rock-salt BaS (space group Fm-3m) by DFT-LDA → bulk modulus K 51 GPa [measured: bulk modulus 55.6 GPa]
monoclinic Ba2CuTeO6 (space group C2/m) by HSE06+D3 → heat of formation -1.98 eV atom⁻¹
hexagonal Ta4AlC3 (space group P63/mmc) by HSEsol → average volume per atom 12.4 Å^3/atom [measured: volume 12.64 Å³/atom (293 K, diffraction)]
scheelite ZrGeO4 by RPBE → lattice parameter a 4.941 angstrom, cell length c 10.828 angstrom [measured: a = 4.866, c = 10.55 Å (X-ray diffraction)]
hexagonal Na2O2 (space group P-62m) by SCAN → calculated VBM–CBM gap 2.46 eV
hexagonal Be3Al2Si6O18 (space group P6/mcc) by optB86b-vdW → elastic stiffness c33 267 GPa, elastic stiffness c44 60.0 GPa, elastic stiffness c66 82.9 GPa [measured: C33 283.4 GPa (hexagonal, single crystal, 298 K), C44 65.8 GPa (beryl, single crystal, 298 K), C66 86.6 GPa (beryl, single crystal, bending and twisting rods)]
KInS2 (space group C2/c) by optB86b-vdW → lattice parameter a 11.012 angstrom, length of lattice vector b 11.011 angstrom, cell length c 15.010 angstrom, beta 100.70 degrees
rocksalt KBr (space group Fm-3m) by PBE+D3 → high-frequency dielectric constant 2.57 [measured: electronic permittivity 2.33 (rock-salt, square of optical refractive index)]
MnPt (space group P4/mmm) by MS2 → lattice parameter a 2.789 angstrom, cell length c 3.670 angstrom [measured: a = 2.83, c = 3.665 Å (L1_0, primitive tetragonal cell)]
orthorhombic Pd2Ga (space group Pnma) by r2SCAN0 → lattice parameter a 5.567 angstrom, length of lattice vector b 4.019 angstrom, cell length c 7.739 angstrom [measured: a = 5.493, b = 4.064, c = 7.814 Å (diffraction, on the paper's own axes)]
LiCaAlF6 (LiCAF) by r2SCANh → heat of formation -3.91 eV atom⁻¹
trigonal RbFeMo2O8 (space group P-3m1) by vdW-DF2 → average volume per atom 18.5 Å^3/atom